Computed values

1. CeOS (P3m1): MACE-MPA-0+D3(BJ) (machine-learned potential) lowest zone-center optical phonon frequency (negative if imaginary) 22.93 cm^-1
2. MoGeSi (I4mm, #107), W_Mo, 1/9 substitution: SevenNet-0 (machine-learned potential) substitution energy E_sub 0.48 eV
3. GaAl5Sb5As (Pmm2): LAK (remark: doubtful: it includes the strain energy of another functional's geometry) E_form -0.28 eV/atom
4. wurtzite GaP (P63mc): GGA-PBEsol calculated largest energy gap near the Fermi level 1.298 eV, calculated highest occupied to lowest unoccupied eigenvalue gap 1.298 eV [expt.: GaP (P63mc): band gap 2.19 eV (nanostructure, film, 10 K, photoluminescence excitation)]
5. YLaTe6 (Amm2, #38), two-dimensional crystal, thickness 1 layer: LDA E_form -1.01 eV/atom
6. hexagonal sodium phosphide (P63/mmc, #194), Si_P, 1/6 substitution: RPBE substitution energy E_sub 2.20 eV
7. ordered Ge2.5Si0.5N4 (I-4, #82): GGA-PBEsol (remark: doubtful: it includes the strain energy of another functional's geometry) E_form -0.26 eV/atom
8. Al4SbAs2P (P-42m): GGA-PBE bulk modulus K 65 GPa
9. NbSiC2 (P3m1): GGA-PBEsol (remark: doubtful: the average over energy may be far from the value at the Fermi level itself, and can even change the other way) near-Fermi-level density of states (DOS, window half-width ≈ 0.4 eV) 0.246 states/eV per atom
10. Al4CuRu (R-3m, #166), (11-20)-oriented surface, t_film = 6.1 Å: r²SCAN average nearest-neighbor distance ⟨dNN⟩ 2.455 Å, slab thickness between the outermost nuclei 4.276 Å, minimum distance between any two atoms 2.427 Å
11. nickel disilicide (NiSi2) (Fm-3m, #225), (111)-oriented surface, t_film = 15.6 Å: r²SCAN surface formation energy 1.13 J/m^2
12. Co2VTiSi2 (Pmn21, #31), (100)-oriented surface, t_film = 5.4 Å: r²SCAN surface formation energy 2.92 J/m^2
13. ordered Hf0.25Zr0.25Ti0.5GeSi (C2, #5): PET-OMAD-S (machine-learned potential) G_Hill 85.99 GPa, VRH Young's modulus 209.2 GPa, ω_max(Γ) of the simulation cell 365.4 cm^-1, mixing energy relative to HfTiGe2Si2 and ZrTiGe2Si2 in the C2 structure -0.270 meV/atom, ν (Hill average) 0.216, polycrystalline longitudinal elastic wave velocity vl 5.932 km s⁻¹
14. CsCl-type ZnTi, V_Zn×, 32-atom cell, Ti-rich growth conditions: GGA-PBEsol E_f 1.58 eV
15. AlGa2BAs4 (P3m1, #156): PBE+D3(BJ) (remark: doubtful: it includes the strain energy of another functional's geometry) E_form -0.08 eV/atom
16. ordered In0.8Al0.2As (Cm, #8), V_In× (site 2 of 4), 30 atoms per supercell: GGA-PBE (remark: doubtful: the moment doesn't fit the electron count, so bands are partly filled on this k-mesh) total spin magnetic moment of the cell 0.555 Bohr magnetons, largest atomic spin magnetic moment 0.076 Bohr magnetons
17. Sn2Al2FeMn (P-4m2, #115), (001)-oriented surface, t_film = 6.0 Å: GGA-PBEsol WF 4.67 eV
18. Ni4CoSi10 (C2/m, #12): MACE-MPA-0 (machine-learned potential) G_Hill 56.64 GPa, VRH Young's modulus 153.5 GPa
19. cristobalite-type aluminum phosphate (I-4, #82), (100)-oriented surface, t_film = 7.6 Å: GGA-PBE electron affinity χ 4.70 eV
20. Sc4Y3N7 (R3m, #160), Al_Sc (site 2 of 4), 1/12 substitution: PBE0 calculated largest energy gap near the Fermi level 1.622 eV, calculated highest occupied to lowest unoccupied eigenvalue gap 1.622 eV
21. InGaSe2 (P-3m1), sheet, 1 layer: PBE+D3(BJ) E_form -0.44 eV/atom
22. c-BN, Zn dopant on a B site, 6.25% Zn: GGA-PBE lattice parameter a 3.686 Å, mean dopant–neighbour distance over the 4 closest atoms 1.849 Å, ΔV/V (per-atom volumes) 5.188 %
23. ordered InP0.2As0.8 (I-4, #82), (100)-oriented surface, t_film = 9.6 Å: GGA-PBEsol surface formation energy 0.76 J/m^2
24. ordered NiGe0.5Si0.5 (Pmn21, #31), (100)-oriented surface, t_film = 5.0 Å: MACE-MPA-0 (machine-learned potential) surface formation energy 1.59 J/m^2